{"formula": "Ga2N7Sc5", "sg": "#12", "xc": "MACE-MPA-0 (machine-learned potential)", "Voigt–Reuss–Hill shear modulus [GPa]": 117.6, "Hill-averaged Young's modulus [GPa]": 294.4, "νH": 0.251, "longitudinal sound speed in the polycrystalline material [km s⁻¹]": 8.412, "transverse sound velocity vt of the polycrystalline aggregate [km s⁻¹]": 4.850, "Debye temperature from elastic constants [K]": 721.7}
{"formula": "β-GaN", "xc": "PBEsol", "formation enthalpy [eV/atom]": -0.6, "measured": "GaN (P63mc): formation enthalpy -160 kJ/mol"}
{"formula": "MoTaS2Se2", "sg": "P-6m2", "xc": "MACE-MPA-0 (machine-learned potential)", "remark": "doubtful: it includes the strain energy of another functional's geometry", "formation enthalpy [eV/atom]": -0.8}
{"formula": "InN4Sc2Y", "sg": "#47", "case": "+3% biaxial strain in the (100) plane", "xc": "vdW-DF", "hole conductivity effective mass (directional harmonic mean) [m_0]": 0.585}
{"formula": "BiGaO4", "sg": "#152", "case": "+3% biaxial strain in the (0001) plane, other dimensions held", "xc": "PBE", "calculated Eg (direct) [eV]": 1.050}
{"formula": "GeO8Zr3", "sg": "#121", "xc": "HSE06@PBE", "calculated Eg (direct) [eV]": 6.151}
{"formula": "ordered Mg0.25Zn0.75O", "sg": "#156", "case": "-3% uniaxial strain along [0001], other dimensions held", "xc": "PBE0@PBE", "calculated E_gap [eV]": 3.8, "measured": "Mg0.25Zn0.75O (alloy, wurtzite, P63mc): band gap 3.8 eV (film, 300 K, optical absorption)"}
{"formula": "Cd2Hg2S2TeSe", "sg": "Pm", "case": "+1.6% uniaxial strain along [001]", "xc": "PBE", "V/N [Å^3/atom]": 30}
{"formula": "Au", "sg": "Im-3m", "xc": "PW91", "V/N [Å^3/atom]": 18, "measured": "Au (Fm-3m): volume 16.88 Å³/atom (293 K, diffraction)"}
{"formula": "ordered W0.5Mo0.5S2", "case": "two-dimensional (2D) nanosheet, +2% uniaxial strain in its plane, at right angles to a shortest lattice vector, other dimensions held", "xc": "GFN1-xTB (tight binding)", "hole conductivity effective mass (directional harmonic mean) [m_0]": 1.064, "E_strain [meV per atom]": 3.572, "uniaxial stress (tension positive) [N/m]": 1.844}
{"formula": "AsGaInP", "sg": "#24", "xc": "r2SCAN", "calculated Eg (direct) [eV]": 0.985}
{"formula": "Ge2As2Te5", "sg": "P-3m1", "case": "+1% uniaxial strain along [11-20]", "xc": "HSE06@PBE", "remark": "doubtful: the step to a band edge, which was taken from another method's bands, may not hold here", "calculated E_gap [eV]": 0.5}